First-principles data

Sr2CdOsO6 (Fm-3m) by DFT (PBEsol) => formation energy from the elements -1.84 eV per atom
ZrTi2V2N5 (Immm), +1% biaxial strain in the (001) plane by GFN1-xTB (tight binding) => volume 9.0 Å3/atom
Sr2ZrPbO6 (Fm-3m) by HSE06@PBE => computed Eg 4.38 eV
HfMoN2 (P-6m2), biaxially strained by +2% in the (0001) plane, cell otherwise fixed by PET-MAD-S 1.6 (machine-learned potential) (remark: without LO-TO splitting) => highest optical phonon frequency at Γ 616 cm^-1
In8P7As (Cm), -2% biaxial strain in the (010) plane by PBE+D3 => computed Eg^dir 0.620 eV
α-Al2O3 (R-3c), at 2 GPa by rigid-ion Morse (force field) => volume 8.3 Å3/atom [experimental value: Al2O3 (R-3c) at ambient pressure: volume 8.47 Å³/atom (300 K, diffraction)]
Li2SrGa2 (I4/mmm), +3% equibiaxial strain in (001) by DFT (PBEsol) (remark: doubtful) => shortest Ga–neighbor distance in the first coordination shell 2.412 Å
InAl4BN6 (Cm), pressure: 3 GPa by DFT (PBE) (remark: doubtful) => hole effective mass mh* harmonically averaged over directions 0.969 m0
Ni3Au3Sn2 (R-3m), +1% equibiaxial strain in (10-10) by DFT (PBEsol) => volume 15.9 Å3/atom
K5AgS3 (P-62m), biaxially strained by +3% in the (0001) plane, cell otherwise fixed by DFT (PBEsol) (remark: without LO-TO splitting) => highest optical phonon frequency at Γ 241 cm^-1
half-Heusler NbFeSb by PET-OMat-S (machine-learned potential) => volume 17.7 Å3/atom
LiPdSn2 (Fm-3m) by r2SCAN meta-GGA (remark: without LO-TO splitting) => highest optical phonon frequency at Γ 264 cm^-1
NbSbI (P3m1) by PBE+D3(BJ) => mean Fermi speed 3.414 10⁵ m/s
SrBiO3 (P21/c) by MACE-MPA-0 (machine-learned potential) => formation energy from the elements -2.01 eV per atom
MgCo6Ge6 (P6/mmm) by DFT-LDA => computed Eg 0.00 eV
Si2GeN4 (P21/m), +2.4% shear strain between [100] and [010] by WC => computed Eg 3.44 eV
KCrVO5 (Pmn21) by r2SCAN meta-GGA => computed band gap on the k-point mesh, which may exceed the true gap (0 if below 0.1 eV) 0.00 eV
AlInGa2O6 (P-3m1) by DFT (PBEsol) => computed Eg 2.19 eV
MgEu (Pm-3m) by r2SCAN meta-GGA (remark: doubtful) => electronic DOS in a window of about ±0.2 eV centered on the Fermi energy 1.508 states/eV per atom, spin polarisation in the vicinity of the Fermi level 52.39 %
3C-SiC (F-43m), +2.4% shear strain between [001] and [110] by B3LYP => computed Eg^dir 6.168 eV [experimental value: unstrained SiC (cubic, F-43m): smallest direct gap 6.0 eV (300 K)]
TiIrAl (P3m1) by revTPSS (remark: doubtful: it includes the strain energy of another functional's geometry) => formation energy from the elements -0.41 eV per atom
Na4MnCu3F12 (Im-3m) by PBE+U => unit-cell edge length a 8.096 Å
NaLaTi2O6 (I-42m) by SevenNet-0 (machine-learned potential) => formation energy from the elements -3.07 eV per atom
RhCo (P-6m2), biaxially strained by +3% in the (0001) plane, cell otherwise fixed by DFT (PBE) => magnetization M 1.24 μB per atom
IrCoAl2 (P21) by PET-OMat-S (machine-learned potential) => formation energy from the elements -0.62 eV per atom
TaMo (Pm-3m) by SevenNet-0 (machine-learned potential) => bulk modulus B 236 GPa
ordered Ge0.2Si0.8C (I-4) by DFT (PBEsol) => transverse sound velocity vt of the polycrystalline aggregate 6.851 km/s, Debye temperature derived from elastic moduli 1021 K
Ba8Sb4OH2 (I4/mmm) by HSE03 => computed Eg^dir 0.957 eV
Ca2TiMoO6 (Fm-3m) by r2SCAN meta-GGA => electronic DOS in a window of about ±0.2 eV centered on the Fermi energy 0.331 states/eV per atom
ordered Sn0.3Ge0.3Si0.4 (Imm2), +1.2% equibiaxial strain in (100) by PET-OMAD-S (machine-learned potential) => ΔE vs. the undeformed cell 2.607 meV/atom, average in-plane stress (tensile positive) 1.425 GPa
ScBi2FeO6 (R3), +2.25% biaxial strain in the (0001) plane by DFT (PBEsol) (remark: not the ground state) => strain perpendicular to the (0001) plane -1.664 %
Mg2ZnO3 (I4/mmm), -0.8% uniaxial strain along [100] by SevenNet-0 (machine-learned potential) (remark: without LO-TO splitting) => highest optical phonon frequency at Γ 548 cm^-1